{"formula": "Co4Ni3Pd", "sg": "P-6m2", "xc": "OFR2", "net spin moment [μB per atom]": 1.16}
{"formula": "CoNi₂", "sg": "#12", "case": "-3% uniaxial strain along [010], other dimensions held", "xc": "vdW-DF2", "net spin moment [μB per atom]": 0.91}
{"formula": "NiAg₂Mn₂O₆", "sg": "#146", "xc": "r2SCAN", "net spin moment [μB per atom]": 0.18}
{"formula": "WFe₂Ni", "sg": "#123", "case": "+0.8% biaxial strain in the (001) plane", "xc": "LDA", "net spin moment [μB per atom]": 0.00}
{"formula": "Fe₂AlB₂ MAB phase", "case": "+2.4% biaxial strain in the (001) plane, other dimensions held", "lab value": "Fe2AlB2 (Cmmm): net moment = 0.48 μB/atom (at 2 K, by magnetometry, on a single crystal)", "xc": "r2SCAN", "net spin moment [μB per atom]": 0.59}
{"formula": "MnRh5Ni2", "sg": "I4/mmm", "xc": "r2SCAN", "net spin moment [μB per atom]": 0.67}
{"formula": "AuNiF₆", "sg": "#143", "xc": "HISS", "net spin moment [μB per atom]": 0.21}
{"formula": "URhAl", "sg": "#189", "case": "+2.25% uniaxial strain along [0001]", "lab value": "unstrained URhAl (P-62m): saturation moment per atom = 0.35 μB (single crystal, 2 K, SQUID magnetometry)", "xc": "TM", "net spin moment [μB per atom]": 0.68}
{"formula": "NiCo", "sg": "#221", "lab value": "Co0.5Ni0.5 (alloy, fcc, Fm-3m): saturation moment per atom = 1.173 μB (298 K)", "xc": "r2SCAN", "net spin moment [μB per atom]": 1.32}
{"formula": "UAgSb₂", "sg": "#129", "xc": "HSE06", "net spin moment [μB per atom]": 0.70}
{"formula": "LaMn₂GeSi", "sg": "#107", "case": "spins alternating (001) planes", "xc": "mBEEF", "net spin moment [μB per atom]": 0.00}
{"formula": "Ca3NbFe2S9", "sg": "P-3m1", "xc": "r2SCAN", "net spin moment [μB per atom]": 0.56}
{"formula": "IrCo₂PdGa₄", "sg": "#12", "case": "C2/m order", "xc": "r2SCAN", "net spin moment [μB per atom]": 0.29}
{"formula": "KRhF6", "sg": "R-3", "xc": "PBEsol+SOC", "net spin moment [μB per atom]": 0.25}
{"formula": "Mn₅PtPdNi₃", "sg": "#38", "xc": "HSE12s", "net spin moment [μB per atom]": 2.44}
{"formula": "Pt₂Co₅Ni₃", "sg": "#156", "case": "at 5 GPa", "xc": "BEEF-vdW", "net spin moment [μB per atom]": 1.14}
{"formula": "Fe₂Ga₂O₅", "sg": "#164", "case": "spins ferromagnetic", "xc": "r²SCAN-L", "net spin moment [μB per atom]": 0.91}
{"formula": "CrVMoN₃", "sg": "#156", "case": "on the lattice of CrVZrN3", "xc": "LDA", "remark": "doubtful", "net spin moment [μB per atom]": 0.21}
{"formula": "PbVO₃", "sg": "#11", "case": "spins ferromagnetic", "xc": "optB88-vdW", "net spin moment [μB per atom]": 0.20}
{"formula": "TiScBr₆", "sg": "#148", "xc": "r²SCAN+SOC", "net spin moment [μB per atom]": 0.13}
{"formula": "FeNi5", "sg": "Pmmm", "case": "+3.38% shear strain between [001] and [010]", "xc": "PBEsol", "net spin moment [μB per atom]": 0.95}
{"formula": "Ba₄NiSbO₈", "sg": "#65", "xc": "PBEsol", "net spin moment [μB per atom]": 0.07}
{"formula": "CrMn2AuN", "sg": "P4/mmm", "xc": "r2SCAN", "net spin moment [μB per atom]": 2.08}
{"formula": "Heusler Co2MnGa", "sg": "Fm-3m", "lab value": "saturation moment per atom = 1.012 μB (L21 full Heusler (Cu2MnAl type), magnetometry)", "xc": "LAK", "net spin moment [μB per atom]": 1.32}